DFT results

| formula | symmetry | system | theory | remark | result | measured |
|---|---|---|---|---|---|---|
| GeSiCSn | No. 8 | -3% (001) biaxial strain | GGA-PBE | - | lattice constant a 13.11 Å; lattice parameter b 3.688 Å; unit-cell parameter c 6.572 Å; D_calc 5.320 g/cc; average nearest-neighbor distance 2.102 Å; minimum first-shell coordination distance d_min of Si 1.920 Å | - |
| PdSn | No. 62 | +0.5% (010) biaxial strain | GGA-PBEsol | - | lattice constant a 6.156 Å; lattice parameter b 3.909 Å; unit-cell parameter c 6.321 Å; D_calc 9.831 g/cc; average nearest-neighbor distance 2.660 Å; minimum first-shell coordination distance d_min of Sn 2.660 Å | PdSn (Pnma): a = 6.13, b = 3.87, c = 6.32 Å (diffraction, on the paper's own axes) |
| WAg | No. 65 | - | GGA-PBEsol | - | cell volume per atom 16.1 Å³/atom | - |
| ordered MoS1.5Te0.5 | No. 156 | - | GW (G0W0 from PBE) | - | calculated smallest direct gap 1.244 eV | - |
| hcp tantalum | No. 194 | - | MS2 | doubtful | mean magnitude of the group velocity on the Fermi surface 4.704 10⁵ m/s | - |
| zinc-blende ZnS | No. 216 | -2.4% (001) biaxial strain | GGA-PBE | - | lowest Γ-point phonon frequency excluding acoustic modes (imaginary reported as negative) 269.2 cm^-1; average electronic part of the relative permittivity 5.927; n_avg (long-wavelength limit, mean over directions) 2.435; birefringence (ne − no) 0.042 | unstrained ZnS (cubic, F-43m): refractive index = 2.3 (at 1060 nm, 298 K); unstrained ZnS (sphalerite, F-43m): electronic permittivity = 5.2; unstrained ZnS (wurtzite, P63mc): size of the birefringence = 0.004 (single crystal, at 1400 nm) |
| ordered CdS0.5Se0.5 | No. 6 | -1.5% uniaxial strain parallel to [100] | GGA-PBEsol | - | cell volume per atom 26.4 Å³/atom | - |
| LaYAl2O6 | No. 44 | -3% uniaxial strain parallel to [001] | SevenNet-0 (machine-learned potential) | - | strain energy 8.767 meV per atom; applied uniaxial stress (σ > 0 for tension) -8.591 GPa | - |
| Ge5HfN8 | No. 82 | - | rev-vdW-DF2 | - | cell volume per atom 12.3 Å³/atom | - |
| titanium dioxide-II | - | +2% (100) biaxial strain | rigid-ion Morse (force field) | - | cell volume per atom 10.7 Å³/atom | unstrained TiO2 (P42/mnm): volume = 10.38 Å³/atom (diffraction) |
| CdMnTe2 | No. 8 | +0.75% (001) biaxial strain | GGA-PBEsol | - | net magnetization 0.00 Bohr magnetons per atom | - |
| Zr5SiN8 | No. 216 | - | DFT-LDA | - | formation energy from the elements -1.92 eV/atom | - |
| KTiOTe | No. 25 | - | LAK | - | density of states N(E) averaged over approximately EF ± 0.2 eV 0.175 states/eV per atom; mean magnitude of the group velocity on the Fermi surface 2.114 10⁵ m/s; near-EF spin polarization 52.61 %; maximum atom-resolved spin moment 0.919 Bohr magnetons | - |
| HfSnO4 | P-3m1 | at 2 GPa | GGA-PBE | - | cell volume per atom 29.3 Å³/atom | - |
| epsilon-titanium monoxide | - | - | RPBE | doubtful: it includes the strain energy of another functional's geometry | total-energy difference E − E_C2/m -36.38 meV per atom | - |
| ordered Ge1.5Si1.5N4 | No. 6 | - | mBJ | doubtful | directionally averaged hole effective mass (harmonic mean) 1.899 m0 | - |
| CaScGa8 | C2/m | on the lattice of BaScGa8 | GGA-PBEsol | - | average nearest-neighbor distance 2.653 Å; mean Ca-site bond distance (CN = 20) 3.547 Å | - |
| HfVSiGe | No. 8 | - | GGA-PBEsol | - | cell volume per atom 15.4 Å³/atom | - |
| Al4MgZnO8 | F-43m | -1% biaxial strain in the (111) plane | GGA-PBE | - | cell volume per atom 9.6 Å³/atom | - |
| Sc4GaAl3N8 | Pm | +2% uniaxial strain along [100], other dimensions held | GGA-PBEsol | doubtful | electron effective mass 0.24 m0 | - |
| rock-salt yttrium nitride | No. 225 | - | PW91 | - | calculated band gap 0.22 eV | band gap = 1.5 eV |
| TaNb3As2N2 | No. 25 | - | GGA-PBEsol | - | density of states N(E) averaged over approximately EF ± 0.2 eV 0.201 states/eV per atom | - |
| Zr2Ni2ZnGe | Amm2 | +2% uniaxial strain along [010], other dimensions held | GGA-PBEsol | - | density of states N(E) averaged over approximately EF ± 0.4 eV 1.038 states/eV per atom; maximum atom-resolved spin moment 0.001 Bohr magnetons | - |
| WMo2Si6 | No. 21 | -0.5% (010) biaxial strain | GGA-PBEsol | - | longest Si bond length in the first coordination shell 2.667 Å; strain along the (010) plane normal 0.252 % | - |